Simulation summary

With r2SCAN+rVV10, we obtain for Cs3Sb2I9 (space group R3m) a formation energy per atom of -1.03 eV per atom.
With r²SCAN, we obtain for orthorhombic CaCl2 (space group Pnnm) a formation energy per atom of -2.74 eV per atom. When CaCl2 (Pnnm) is measured, the formation enthalpy is -795.4 kJ/mol (quoted from a thermochemical compilation).